DFT results

Ga4NSb3 (P-43m) by DFT-PBEsol => average volume per atom 23 Å^3/atom
KLaTe2 (R-3m) by rSCAN => average volume per atom 39 Å^3/atom [measured: volume = 38.36 Å³/atom (diffraction)]
B1 OSr by PBE+D3 => average volume per atom 17 Å^3/atom [measured: volume = 14.99 Å³/atom (diffraction)]
L10 PtZn by DFT (r2SCAN) => average volume per atom 14 Å^3/atom [measured: volume = 14.40 Å³/atom (diffraction)]
GaAlP2 (P3m1) by DFT (r2SCAN) => average volume per atom 20 Å^3/atom
BeS2Zn (P-4m2), +0.5% [100] uniaxial strain by DFT-PBEsol => average volume per atom 17 Å^3/atom
rock-salt CsF (Fm-3m), at 3 GPa by DFT-PBEsol => average volume per atom 24 Å^3/atom [measured: CsF (Fm-3m) at ambient pressure: volume = 27.11 Å³/atom (diffraction)]
NbP (P-6m2) by PBE+rVV10L => average volume per atom 16 Å^3/atom
WV2 (Fd-3m) by DFT (r2SCAN) => average volume per atom 14 Å^3/atom
HfPtSi (F-43m), -1.5% biaxial strain in the (111) plane by RPBE => average volume per atom 19 Å^3/atom [measured: unstrained HfPtSi (Pnma): volume = 15.91 Å³/atom (diffraction)]
fluorite O2Ti by Buckingham (force field) => average volume per atom 9 Å^3/atom [measured: O2Ti (P42/mnm): volume = 10.41 Å³/atom (diffraction)]
ordered Mg0.5Zn0.5Se (P3m1), -0.5% biaxial strain parallel to (0001) by SevenNet-l3i5 (machine-learned potential) => average volume per atom 25 Å^3/atom
cooperite (PtS), under 4 GPa by DFT (r2SCAN) => average volume per atom 18 Å^3/atom [measured: PtS (P42/mmc) at ambient pressure: volume = 18.36 Å³/atom (diffraction)]
L12 Ag3Mg (Pm-3m), -2.4% biaxial strain parallel to (001) by EAM (force field) => average volume per atom 18 Å^3/atom [measured: unstrained Ag3Mg (Pm-3m): volume = 17.34 Å³/atom (diffraction)]
rock salt MgO by PBE+D3 => average volume per atom 9 Å^3/atom [measured: volume = 9.44 Å³/atom (diffraction)]
Al2N4ScY (R-3m) by PET-MAD-S 1.6 (machine-learned potential) => average volume per atom 11 Å^3/atom
B1 AsSc, -1.2% biaxial strain parallel to (001) by DFT (r2SCAN) => average volume per atom 20 Å^3/atom [measured: unstrained AsSc (Fm-3m): volume = 20.39 Å³/atom (diffraction)]
IrPt3 (Pm-3m) by PET-OMAD-S (machine-learned potential) => average volume per atom 15 Å^3/atom
rock-salt ScS (Fm-3m), at 8 GPa by PW91 => average volume per atom 17 Å^3/atom [measured: ScS (Fm-3m) at ambient pressure: volume = 17.23 Å³/atom (diffraction)]
AuCuPd2Sn2 (P-3m1) by DFT-PBEsol => average volume per atom 17 Å^3/atom
CoSSb (P2_13) by DFT (LDA) => average volume per atom 15 Å^3/atom [measured: CoSSb (Pmn21): volume = 17.15 Å³/atom (diffraction)]
ordered HgSe0.75S0.25 (P-43m) by Stillinger-Weber (force field) => average volume per atom 27 Å^3/atom
Ag2Mo (Immm) by PET-OMat-S (machine-learned potential) => average volume per atom 17 Å^3/atom
Cu3Pd3Sn2 (P-6m2) by DFT (r2SCAN) => average volume per atom 15 Å^3/atom
rhombohedral Bi (R-3m), at 4 GPa by DFT (r2SCAN) => average volume per atom 33 Å^3/atom [measured: Bi (R-3m) at ambient pressure: volume = 35.38 Å³/atom (diffraction)]
cubic BAs (F-43m), +3% biaxial strain in the (001) plane by DFT-PBE => average volume per atom 15 Å^3/atom [measured: unstrained BAs (F-43m): volume = 13.63 Å³/atom (diffraction)]
B2 IrY (Pm-3m) by PET-OMAD-S (machine-learned potential) => average volume per atom 19 Å^3/atom [measured: volume = 19.65 Å³/atom (diffraction)]
antifluorite Na2Se, +1% biaxial strain parallel to (111) by DFT-PBEsol => average volume per atom 26 Å^3/atom [measured: unstrained Na2Se (Fm-3m): volume = 26.31 Å³/atom (diffraction)]
zinc blende OZn, under 5 GPa by PET-OMat-S+D3(BJ) (machine-learned potential) => average volume per atom 12 Å^3/atom [measured: OZn (P63mc) at ambient pressure: volume = 11.90 Å³/atom (298 K, diffraction)]
Al2N3Sc (I-4m2) by SevenNet-0 (machine-learned potential) => average volume per atom 12 Å^3/atom
fcc Ag by DFT (LDA) => average volume per atom 16 Å^3/atom [measured: volume = 16.87 Å³/atom (diffraction)]
Ga2IrLi (Fm-3m) by PET-OMAD-S (machine-learned potential) => average volume per atom 14 Å^3/atom [measured: volume = 13.53 Å³/atom (diffraction)]